NiWNb₂Mo₄ (#123), 1 + 1 superlattice / PBE / DOS near EF (about ±0.4 eV): 0.998 states/eV per atom / G_VRH: 85.06 GPa / E_VRH: 226.7 GPa
Pb₂Sn₂S₂TeSe (#6), 1 + 1 superlattice / PET-MAD-S 1.6 (machine-learned potential) / G_VRH: 11.05 GPa / E_VRH: 28.35 GPa
TiNiCo2Si2 (P21/c), 2 + 2 superlattice / PBEsol / E_form: -0.65 eV per atom
Bi₂SeTe₂, atomically thin sheet / HSE06@PBE / calculated lowest direct bandgap: 1.711 eV
InSbTe₃, atomically thin sheet, two layers, parallel, Te over Sb / PBE+D3(BJ) / bilayer E_bind per unit area: 0.419 J/m^2
Ge₄S₂TeSe (#6), 1 + 1 superlattice / LAK (remark: doubtful: it includes the strain energy of another functional's geometry) / E_form: 0.01 eV per atom
Mn₂Cu₂Cd₂AlIn (#99), 1 + 1 superlattice / SevenNet-l3i5 (machine-learned potential) / mean atomic volume: 16.0 Å³ per atom
FeNiSeTe (P-6m2), 4 + 4 superlattice / PBE / E_form: -0.08 eV per atom
BiSbTe₃, atomically thin sheet, two layers, parallel, Te over a deeper Te / LDA / calculated lowest direct bandgap: 0.446 eV
CaCl2 (Fm-3m) / revPBE / mean atomic volume: 26.7 Å³ per atom [expt.: CaCl2 (Pnnm): volume 28.09 Å³/atom (diffraction)]
ZnCdHg₂S₄ (#6), 1 + 1 superlattice / PBE / harmonic mean of the directional hole effective masses: 0.184 m_0
Mg₂ZnCdHg₂Te₆ (#31), 2 + 2 superlattice / r²SCAN / CBM effective mass: 0.10 m_0
hexagonal antiperovskite Ba₃NBi / HSE06 / calculated E_gap: 1.25 eV
InAlSbAs (#160) / PET-OMAD-S (machine-learned potential) / E_form: -0.18 eV per atom
Sc (Fm-3m) / LAK / DOS near EF (about ±0.4 eV): 1.690 states/eV per atom
CsSnIClBr (#25), 2 + 2 superlattice / PET-OMat-S (machine-learned potential) / E_form: -1.34 eV per atom
Cr2S2Se, sheet / LDA (remark: doubtful: the cells may be in different spin or electronic states, so their differences needn't come from the stated change) / vacuum work function: 5.31 eV
YBiSc₂O₆ (#187), 2 + 2 superlattice / PBEsol (remark: doubtful: it includes the strain energy of another functional's geometry) / E_form: -3.05 eV per atom
HfNbN2 (P-6m2) / PET-OMat-S (machine-learned potential) / E_form: -1.42 eV per atom
PtSSe, atomically thin sheet, two layers, turned 180°, S over Pt / HSE06 / calculated E_gap: 1.32 eV
Hf₄CN (#119) / MACE-MPA-0 (machine-learned potential) / elastic constant C44: 94.23 GPa / ω_max(Γ) of the simulation cell: 518.9 1/cm
SbNbC2, sheet / PBE+D3(BJ) / a-axis lattice constant: 3.393 angstrom / average nearest-neighbour interatomic distance: 2.095 angstrom / geometric thickness (center to center of the outermost atoms): 3.664 angstrom
Sr₂Pd₄As₂SbP (#99), 1 + 1 superlattice / LDA / DOS near EF (about ±0.4 eV): 0.444 states/eV per atom
Zr₂HfCN₂ (#139) / PBE / mean atomic volume: 12.3 Å³ per atom
diamond cubic Si (Fd-3m) / PBE / mean atomic volume: 20.5 Å³ per atom [expt.: volume 20.02 Å³/atom (298 K, diffraction)]
Mn₂CuCoSnGe (#156), 2 + 2 superlattice / PET-OMat-S (machine-learned potential) / E_form: 0.00 eV per atom
Hf3CN (R32) / MACE-MPA-0 (machine-learned potential) / B0: 221 GPa
Ge₂SbScSe₅, atomically thin sheet / rev-vdW-DF2 / E_form: -0.62 eV per atom
TiVMo₂N₄ (#187), 2 + 2 superlattice / PBEsol / E_form: -1.12 eV per atom
InGa₂P₃ (#156) / PW91 / mean atomic volume: 22.9 Å³ per atom
SnS2, sheet, two layers, turned 180°, S over S / LDA / ionization potential (IP): 6.92 eV
Na₆BiP (#187), 1 + 1 superlattice / PBEsol / E_form: -0.33 eV per atom